[r2SCAN meta-GGA] shandite-type Ni3Sn2S2: unit-cell parameter a referred to hexagonal axes = 5.503 Å, lattice parameter c (hexagonal setting) = 13.049 Å
[DFT-LDA] zb-Al0.67Sc0.33N:Lu with Lu on 8.33% of cation sites, zero external stress, random alloy modelled by one Al28Sc16Lu4N48 SQS (remark: not checked against measurements): lattice parameter a = 4.551 Å
[RPBE] B2 RuAl: lattice parameter a = 3.0215 Å; vs experimental value: a = 2.992 Å (quoted from Fleischer et al.)
[r2SCAN meta-GGA] HfNiSi (Pnma), axes b < a < c: lattice parameter a = 6.393 Å, unit-cell edge length b = 3.771 Å, lattice parameter c = 7.179 Å
[HSE06 hybrid DFT] wurtzite Al0.75Sc0.25N with substitutional Si (2.08% of cations) and substitutional C (2.08% of anions), zero external stress, random alloy modelled by one Al35Sc12SiCN47 SQS (remark: not checked against measurements): lattice parameter a = 3.222 Å, lattice constant c = 4.992 Å
[r2SCAN+rVV10] TiO2 (anatase), I41/amd symmetry, no external stress, undistorted anatase cell axes, a ≤ b: lattice parameter a = 3.775 Å, cell parameter along the b axis = 3.775 Å, lattice parameter c = 9.528 Å, volume per formula unit = 33.94 Å^3
[DFT-LDA] silicon-doped, cation-deficient AlN, hexagonal BN-like polymorph with planarity enforced, 6.25% dopant and 2.08% compensating vacancies on cation sites, zero external stress, random alloy modelled by one Al44Si3N48 SQS (remark: not checked against measurements): lattice parameter a = 3.263 Å, lattice constant c = 4.104 Å
[r2SCAN meta-GGA] polar orthorhombic (Pca21) HfO2 with In on 6.25% of the cation sites and Ta on 6.25% of the cation sites, stress-free, one quasi-random Hf28In2Ta2O64 cell (remark: not checked against measurements): lattice parameter a = 5.250 Å, unit-cell edge b = 5.025 Å, lattice constant c = 5.061 Å
[DFT (PBEsol)] LaCu2 (No. 191): lattice parameter a = 4.268 Å, lattice parameter c = 3.769 Å; vs experimental value: a = 4.346, c = 3.807 Å (AlB2 type, X-ray powder diffraction)
[DFT-LDA] polar o-HfO2 co-doped on the cation sublattice with Gd (12.5%) and Ta (12.5%), zero external stress, random alloy modelled by one Hf24Gd4Ta4O64 SQS (remark: not checked against measurements): lattice parameter a = 5.203 Å, unit-cell edge b = 5.011 Å, lattice constant c = 5.031 Å
[r2SCAN meta-GGA] α-Ti3AlC2: lattice parameter a = 3.069 Å, lattice parameter c = 18.634 Å; vs experimental value: a = 3.07, c = 18.58 Å (polycrystal)
[r2SCAN+rVV10] AlN in the layered hexagonal phase constrained flat, with anion-site O at 6.25% and compensating cation vacancies at 2.08% of cation sites, Al47N45O3 supercell, zero stress (remark: not checked against measurements): lattice parameter a = 3.289 Å, lattice constant c = 4.121 Å
[DFT (PBEsol)] layered hexagonal phase of AlN with a dysprosium cation fraction of 33.3%, constrained to stay flat, zero external stress, random alloy modelled by one Al32Dy16N48 SQS (remark: not checked against measurements): lattice parameter a = 3.528 Å, lattice constant c = 4.543 Å
[r2SCAN meta-GGA] a random fcc Cu0.917Ni0.083 alloy: lattice parameter a = 3.565 Å, average Cu-Cu bond length = 2.523 Å, mean first-neighbor Cu-Ni distance = 2.511 Å, average Ni-Ni bond length = 2.489 Å
[r2SCAN meta-GGA] random hcp Ru0.75Re0.25 alloy: lattice parameter a = 2.723 Å, lattice constant c = 4.292 Å, average Re-Re bond length = 2.701 Å, mean first-neighbor Re-Ru distance = 2.691 Å, average Ru-Ru bond length = 2.691 Å
[DFT (PBEsol)] zinc blende Zn0.67Mg0.33O with uncompensated vacancies on 6.25% of the O sites, zero external stress, random alloy modelled by one Zn32Mg16O45 SQS (remark: not checked against measurements): lattice parameter a = 4.510 Å
[r2SCAN meta-GGA] Li-In co-doped wurtzite ZnO with 25% Li and 25% In on the cation sites, zero external stress, random alloy modelled by one Zn24Li12In12O48 SQS (remark: not checked against measurements): lattice parameter a = 3.324 Å, lattice constant c = 5.115 Å
[HSE06 hybrid DFT] polar orthorhombic (Pca21) HfO2 with Sr on 6.25% of the cation sites and compensating vacancies on 3.12% of the O sites, with the dopants filling adjacent cation planes in turn, normal to the polar phase's b axis, Hf30Sr2O62 supercell, zero stress (remark: not checked against measurements): lattice parameter a = 5.278 Å, unit-cell edge b = 5.043 Å, lattice constant c = 5.111 Å
[HSE06 hybrid DFT] wurtzite-type Ga0.75Sc0.25N with indium substituted on 8.33% of the cation sites, zero external stress, random alloy modelled by one Ga32Sc12In4N48 SQS (remark: not checked against measurements): lattice parameter a = 3.301 Å, lattice constant c = 5.247 Å
[r2SCAN meta-GGA] BaRh2Ge2 (I4/mmm): lattice parameter a = 4.184 Å, lattice parameter c = 12.222 Å
[RPBE] RhTe (P63/mmc): lattice parameter a = 4.089 Å, lattice parameter c = 5.740 Å; vs experimental value: a = 3.99 Å (NiAs type)
[DFT (PBEsol)] Mg/Si co-doped zinc-blende AlN (12.5% Mg and 12.5% Si, as fractions of cation sites), zero external stress, random alloy modelled by one Al36Mg6Si6N48 SQS (remark: not checked against measurements): lattice parameter a = 4.386 Å
[r2SCAN+rVV10] wurtzite-type GaN with ytterbium substituted on 33.3% of the cation sites, zero external stress, random alloy modelled by one Ga32Yb16N48 SQS (remark: not checked against measurements): lattice parameter a = 3.370 Å, lattice constant c = 5.265 Å
[r2SCAN+rVV10] Zn/V co-doped rocksalt AlN with 16.7% Zn and 8.33% V on the cation sites, zero external stress, random alloy modelled by one Al36Zn8V4N48 SQS (remark: not checked against measurements): lattice parameter a = 4.099 Å